Simulation summary

Compound, Space group, System, Method, Remark, Result, observed
SbGa2BN4, "Cm, no. 8", at p = 5 GPa, r2SCAN meta-GGA, -, average DOS within approximately ±0.2 eV of the Fermi level 0.079 states/eV per atom, -
PtCu2Al, Cmmm, -, DFT-LDA, -, average DOS within approximately ±0.2 eV of the Fermi level 0.378 states/eV per atom; average Fermi velocity 6.550 10⁵ m/s, -
LaCeH6, "R-3m, no. 166", -, r2SCAN meta-GGA, -, average DOS within approximately ±0.2 eV of the Fermi level 1.065 states/eV per atom; near-EF spin polarization 99.59 %; largest local magnetic moment (spin contribution) 0.893 μ_B, -
GeBiGaS4, "I-4m2, no. 119", at p = 0.5 GPa, vdW-DF-cx, doubtful, average DOS within approximately ±0.2 eV of the Fermi level 0.104 states/eV per atom, -
NiSi (nickel monosilicide), "Pmmn, no. 59", -, SCAN, -, average DOS within approximately ±0.2 eV of the Fermi level 0.252 states/eV per atom; average Fermi velocity 6.086 10⁵ m/s, -
zirconium sulfocarbide MAX phase, -, at p = 7.5 GPa, DFT-LDA, -, average DOS within approximately ±0.2 eV of the Fermi level 0.184 states/eV per atom, -
Ru2Si, "P-62m, no. 189", at p = 5 GPa, PBE+rVV10L, -, average DOS within approximately ±0.2 eV of the Fermi level 0.720 states/eV per atom, -
Ga2Al2N3Sb, Pm, -, DFT-LDA, -, average DOS within approximately ±0.2 eV of the Fermi level 0.167 states/eV per atom, -
CuO, P42/mmc, "+2.4% biaxial strain in the (001) plane, other dimensions held", DFT (PBE), -, average DOS within approximately ±0.2 eV of the Fermi level 0.548 states/eV per atom; average Fermi velocity 3.020 10⁵ m/s, -
Co2Si (dicobalt silicide), "P-62m, no. 189", -, DFT (PBEsol), -, average DOS within approximately ±0.2 eV of the Fermi level 0.897 states/eV per atom; near-EF spin polarization -45.98 %; largest local magnetic moment (spin contribution) 1.034 μ_B, -
Ti3NbN4, "Pm-3m, no. 221", -, DFT (PBEsol), -, average DOS within approximately ±0.2 eV of the Fermi level 0.420 states/eV per atom; Hill shear modulus 205.4 GPa; Young's modulus E in the Hill approximation 504.9 GPa; C11 717.0 GPa; C12 107.1 GPa; C44 156.9 GPa, -
HfZrV2Si4, "Pmm2, no. 25", -, DFT (PBE), -, average DOS within approximately ±0.2 eV of the Fermi level 0.499 states/eV per atom, -
ZrWSi2, Pmmm, -, DFT-LDA, -, average DOS within approximately ±0.2 eV of the Fermi level 0.548 states/eV per atom; average Fermi velocity 5.490 10⁵ m/s, -
CoB (cobalt monoboride), "Pnma, no. 62", under biaxial strain of -0.75% in the (001) plane, DFT (PBEsol), doubtful, average DOS within approximately ±0.2 eV of the Fermi level 0.158 states/eV per atom, -
SrAu5, P6/mmm, -, MS2, -, average DOS within approximately ±0.2 eV of the Fermi level 0.339 states/eV per atom, -
1T-chromium disulfide, -, -, r2SCAN meta-GGA, -, average DOS within approximately ±0.2 eV of the Fermi level 0.482 states/eV per atom; average Fermi velocity 4.079 10⁵ m/s; near-EF spin polarization 67.14 %; largest local magnetic moment (spin contribution) 2.551 μ_B, -
K2TlIn, "F-43m, no. 216", under uniaxial strain of -2.4% in the [110] direction, TPSS, -, average DOS within approximately ±0.2 eV of the Fermi level 0.246 states/eV per atom; average Fermi velocity 5.455 10⁵ m/s, -
Mn3Zn2Al, "P4/mmm, no. 123", -, r2SCAN meta-GGA, -, average DOS within approximately ±0.2 eV of the Fermi level 0.544 states/eV per atom; near-EF spin polarization -50.09 %; largest local magnetic moment (spin contribution) 3.442 μ_B, -
ordered Ta0.6Nb0.4C, "R-3m, no. 166", -, RPBE, -, average DOS within approximately ±0.2 eV of the Fermi level 0.326 states/eV per atom, -
fcc platinum, -, -, SCAN, -, average DOS within approximately ±0.2 eV of the Fermi level 1.599 states/eV per atom; average Fermi velocity 4.650 10⁵ m/s, -
ordered Si0.5Sn0.5, "R3m, no. 160", -, r2SCAN meta-GGA, -, average DOS within approximately ±0.2 eV of the Fermi level 0.116 states/eV per atom, -
TiCrP, "P-62m, no. 189", -, rev-vdW-DF2, -, average DOS within approximately ±0.2 eV of the Fermi level 0.553 states/eV per atom, -
LaPd2Ge2, "I4/mmm, no. 139", -, DFT (PBEsol), -, "average DOS within approximately ±0.2 eV of the Fermi level 0.555 states/eV per atom; direction-averaged ωp 5.029 eV; basal-plane Drude plasma energy ħω_p 4.362 eV; ħω_p,c 6.150 eV; orientation-averaged ρλ product 12.12 10⁻¹⁶ Ω m²; basal-plane ρλ 15.04 10⁻¹⁶ Ω m²", -
Zr2Co2In, P4/mbm, -, DFT (PBEsol), -, average DOS within approximately ±0.2 eV of the Fermi level 0.930 states/eV per atom, -
Pb2FeTaO6, P4/mmm, "+2% biaxial strain in the (100) plane, other dimensions held", DFT (PBE), -, average DOS within approximately ±0.2 eV of the Fermi level 0.251 states/eV per atom; near-EF spin polarization -55.52 %; largest local magnetic moment (spin contribution) 3.608 μ_B; elastic strain energy 9.694 meV/atom; ⟨σ∥⟩ (tension positive) 6.064 GPa, "unstrained Pb2FeTaO6 (alloy, R3m): ordered moment 3.08 μB (for Fe, 10 K, neutron powder diffraction)"
Li3Al2Bi2, C2/m, -, DFT (PBEsol), -, average DOS within approximately ±0.2 eV of the Fermi level 0.222 states/eV per atom, -
La2PtAuAl6, "Cm, no. 8", at p = 4 GPa, DFT (PBE), doubtful, average DOS within approximately ±0.2 eV of the Fermi level 0.369 states/eV per atom, -
CaMoO3, Pm-3m, at 20 GPa, LAK, -, average DOS within approximately ±0.2 eV of the Fermi level 0.329 states/eV per atom, -
Co3Ni4Cu3, P3m1, -3% biaxial strain in the (0001) plane, vdW-DF, -, average DOS within approximately ±0.2 eV of the Fermi level 0.882 states/eV per atom; near-EF spin polarization -56.94 %; largest local magnetic moment (spin contribution) 1.580 μ_B, -
Pt5NiSi3, "Amm2, no. 38", under biaxial strain of -3% in the (001) plane, DFT (PBE), -, average DOS within approximately ±0.2 eV of the Fermi level 0.222 states/eV per atom, -
ZrSnSe4, P-4m2, -, revPBE, -, average DOS within approximately ±0.2 eV of the Fermi level 0.188 states/eV per atom, -
HfTi3C2N2, "Pmm2, no. 25", -, r2SCAN meta-GGA, -, average DOS within approximately ±0.2 eV of the Fermi level 0.259 states/eV per atom, -